Calculated properties

Task: estimate the DFT-PBEsol result for ordered W0.25Mo0.75 in #225 (under 5 GPa).
Answer: volume per atom 15 A^3/atom

Q: What does rVV10 give for Hf1 Se4 W1 in #10 (+1.5% (001) biaxial strain)?
A: The volume per atom is 24 A^3/atom.

Task: estimate the PET-OMat-S (machine-learned potential) result for N2 Nb1 V1 in #25.
Answer: volume per atom 10 A^3/atom

Task: estimate the rVV10 result for Co2Cu3 in R-3m.
Answer: volume per atom 12 A^3/atom

Q: What does DFT-r2SCAN give for Hg2 Pb1 Se2 Te1 in #71?
A: The volume per atom is 28 A^3/atom.

Task: estimate the MACE-MPA-0 (machine-learned potential) result for WO3 (tungstic oxide) in #191.
Answer: volume per atom 11 A^3/atom
Measurements on WO3 (P21/c) find a volume of 13.22 Å³/atom (diffraction).

Q: What does optPBE-vdW give for C5H4N2Se2 in P21/m (at 0.5 GPa)?
A: The volume per atom is 12 A^3/atom.

Q: What does DFT-PBEsol give for Cl6 Ra1 Sn1 in #148?
A: The volume per atom is 26 A^3/atom.

Task: estimate the DFT-HSE06 result for Cs2NaCoC6N6 in Fm-3m.
Answer: volume per atom 21 A^3/atom

Q: What does DFT-PBEsol give for Cu1 Mo1 Ni4 in #97?
A: The volume per atom is 12 A^3/atom.

Q: What does HSE06+D3 give for CH2N4 in #1?
A: The volume per atom is 10 A^3/atom.

Q: What does DFT-r2SCAN give for Cr1 Cs1 O6 S1 in #149?
A: The volume per atom is 15 A^3/atom.